Li3AcP2 (P-3m1) / HSE06 hybrid DFT / V/N 18.8 A^3/atom
Pt3Pd2 (I4/mmm) / r2SCAN+SOC / V/N 15.1 A^3/atom
TbGa2 (P6/mmm) / DFT (PBEsol) / V/N 20.2 A^3/atom; vs experiment: volume = 20.94 Å³/atom (diffraction)
In3GaAl3N7 (Cm) / DFT (PBEsol) / V/N 12.6 A^3/atom
Ce2N2Se (P-3m1) / DFT (PBEsol) / V/N 18.1 A^3/atom
Ag3CuIn (Pnma) / PET-OMAD-S (machine-learned potential) / V/N 16.5 A^3/atom
ordered Sn0.5Ge0.5 (P21) / r2SCAN+D3(BJ)-ATM / V/N 25.5 A^3/atom
Ti6ZnSn (P4/mmm) / DFT (PBEsol) / V/N 16.4 A^3/atom
Bi2Te2Se (Cm) / SevenNet-0+D3(BJ) (machine-learned potential) / V/N 32.0 A^3/atom
YSc2Ag3S6 (P31m) / SevenNet-0+D3(BJ) (machine-learned potential) / V/N 20.8 A^3/atom
NbS2 (niobium(IV) sulfide) (P42/mnm) / r2SCAN meta-GGA / V/N 20.4 A^3/atom
BaMgIn3Ga (P3m1) / MACE-MPA-0 (machine-learned potential) / V/N 28.1 A^3/atom
TiFeAs (P-62m) / mBEEF (remark: doubtful: the cell isn't fully relaxed) / V/N 13.0 A^3/atom
ordered Ba2Al0.5In0.5SnAs (Pm) / DFT (PBEsol) / V/N 35.6 A^3/atom
MnBiS2Br (C2/m) / r2SCAN meta-GGA (remark: not the ground state) / V/N 23.9 A^3/atom
Y3PSb2 (I4/mmm) / r2SCAN meta-GGA / V/N 27.6 A^3/atom
In3Te2S2 (P-1) / PET-OMat-S (machine-learned potential) / V/N 27.6 A^3/atom
CaGdLi2Pb2 (C2/m) / DFT (PBEsol) / V/N 24.6 A^3/atom
HfTi2C (Cmmm) / r2SCAN meta-GGA / V/N 15.6 A^3/atom
Cs2CaZn2Se4 (C2/m) / DFT (PBEsol) / V/N 28.6 A^3/atom
Ir2PbGe (Pmc21) / PET-OMAD-S (machine-learned potential) / V/N 18.1 A^3/atom
HgZn4S4Se (Imm2) / PET-OMAD-S (machine-learned potential) / V/N 20.9 A^3/atom
AgZn2BO4 (I222) / r2SCAN meta-GGA / V/N 10.4 A^3/atom
Sr2PdIn2 (C2/m) / PET-MAD-S 1.6 (machine-learned potential) / V/N 29.7 A^3/atom